First-principles data

DFT (PBE) run on rhombohedral Zn2AsI in R3m, No. 160, at a pressure of 2 GPa finished: volume = 27 Å³/atom
revTPSS run on orthorhombic VO2 in Pmc21, No. 26, keeping the MnO2 lattice finished: magnetic moment = 0.0 μB/atom
PET-MAD-S 1.6 (machine-learned potential) run on trigonal BeZnO2 in P3m1, No. 156, under biaxial strain of +0.75% in the (0001) plane finished: volume = 9 Å³/atom
HSE06@PBE run on monoclinic ZnSiO3 in C2/m, No. 12, under uniaxial strain of -2.25% in the [010] direction, other dimensions fixed finished: calculated band gap = 4.9 eV
DFT (PBEsol) run on tetragonal Sn2CoZnS4 in P4/mmm, No. 123, keeping the Pb2CoZnS4 lattice finished: density of states within about 0.2 eV of the Fermi level = 0.576 states/eV per atom, spin polarisation near the Fermi level = -74.23 %
DFT (PBE) run on WSn2S6 in P-3m1 finished: calculated band gap = 0.0 eV
DFT (PBE) run on trigonal VSnSe4 in P-3m1, No. 164 finished: density of states within about 0.2 eV of the Fermi level = 0.463 states/eV per atom, spin polarisation near the Fermi level = 70.32 %, largest spin moment on one atom = 1.400 μB
PBE+D3(BJ) run on PbTiN2 in P3m1 finished: hole mass (harmonic mean over directions) = 0.478 m_e
DFT (PBE) run on orthorhombic Ba2MnIr4Ge4 in Cmcm, No. 63 finished: largest spin moment on one atom = 4.030 μB
DFT (PBE) run on cubic CsCaCl3, under biaxial strain of +3% in the (110) plane finished: density = 2.739 g/cm³, mean distance to the nearest neighbour = 2.966 Å, shortest distance from Ca to its first shell of neighbours = 2.745 Å, longest distance from Ca to its first shell of neighbours = 2.814 Å, strain normal to the (110) plane = -2.175 % [lab value: unstrained CsCaCl3 (Pm-3m): density = 2.9 g/cm³]
AM05 run on orthorhombic PbTi3Ge4 in Amm2, No. 38, keeping the PbSi3Ge4 lattice finished: density of states within about 0.2 eV of the Fermi level = 0.899 states/eV per atom, spin polarisation near the Fermi level = 22.94 %, largest spin moment on one atom = 0.426 μB
PET-OMAD-S (machine-learned potential) run on tetragonal Ba2CaWO6 in I4/m, No. 87, under biaxial strain of -3% in the (110) plane finished: energy relative to the unstrained cell = 23.15 meV/atom, mean in-plane stress, positive in tension = -9.024 GPa
DFT (PBE) run on MoS2, two-dimensional crystal finished: electron affinity = 4.2 eV
HSE06 hybrid DFT run on trigonal Bi3As3Te4Se2 in P3m1, No. 156, keeping the Bi3Sb3Te4Se2 lattice (remark: doubtful: the step to a band edge, which was taken from another method's bands, may not hold here) finished: calculated smallest direct gap = 0.425 eV
SevenNet-0 (machine-learned potential) run on hexagonal Ni2Ge in P63/mmc, No. 194 finished: volume = 12 Å³/atom
DFT (PBEsol) run on rhombohedral Hf2Zr2CN2 in R3m, No. 160, under biaxial strain of -0.75% in the (0001) plane finished: volume = 13 Å³/atom
DFT (PBEsol) run on rhombohedral LiMn4O8 in R-3m, No. 166, +1% axial strain in the [0001] direction finished: largest spin moment on one atom = 2.314 μB, energy relative to the unstrained cell = 0.207 meV/atom, uniaxial stress, positive in tension = 0.345 GPa
SevenNet-0 (machine-learned potential) run on hexagonal InB2N3 in P-6m2, No. 187 (remark: doubtful: it includes the strain energy of another functional's geometry) finished: formation energy = 0.1 eV/atom
DFT (PBEsol) run on Heusler VCo2Al finished: lowest optical phonon at the zone centre (negative if imaginary) = 228.3 cm⁻¹
r2SCAN meta-GGA run on monoclinic Cd2ZnO3 in C2/m, No. 12, keeping the Sn2ZnO3 lattice finished: mean distance to the nearest neighbour = 2.020 Å, mean distance from the Cd site to its 4 nearest neighbours = 2.224 Å
GW (G₀W₀@PBE) run on h-BN in P63/mmc, -1.5% biaxial strain in the (0001) plane, other dimensions held finished: calculated smallest direct gap = 5.162 eV [lab value: BN (hexagonal (h-BN), P63/mmc): smallest direct gap = 6.45 eV (film, doped, 300 K, photocurrent excitation spectroscopy)]
HSE06@PBE run on MoSSe, two-dimensional crystal, uniaxial strain εyy = +0.8%, y in-plane and ⊥ shortest lattice vector finished: calculated smallest direct gap = 2.227 eV
DFT (PBEsol) run on monoclinic La3LiAu2O6 in C2/m, No. 12 finished: density = 6.813 g/cm³, mean distance to the nearest neighbour = 2.058 Å, lattice constant a = 6.591 Å, lattice constant b = 11.43 Å, lattice constant c = 6.319 Å, β of the conventional cell = 110.7 °
DFT (PBEsol) run on rhombohedral MnSnTi2O6 in R3, No. 146 finished: formation energy = -2.4 eV/atom